In the lab, ZnAs2 (P21/c) shows a volume of 23.29 Å³/atom (diffraction). monoclinic ZnAs₂ was studied in optB86b-vdW, where its atomic volume equals 23.5 Å³ per atom.
Within r2SCAN, Ag5SbS4 (Cmc21) is found to have a cohesive energy per atom of 3.04 eV/atom.
Measurements on CaO (Fm-3m) find a highest zone-centre phonon of 311 cm⁻¹. rock salt CaO (Fm3̄m, no. 225) was studied in AM05 (remark: without LO-TO splitting), where its highest phonon wavenumber at q = 0 (without LO–TO splitting) equals 263 1/cm.
In the lab, SnS2 (P-3m1) shows a formation enthalpy of -153.6 kJ/mol, or -0.5307 eV/atom (hexagonal, 298.15 K). 2H-SnS₂ was studied in PET-MAD (a learned potential that was trained on r2SCAN), at its own relaxed structure and not DFT's, where its ΔE_f equals -0.48 eV/atom.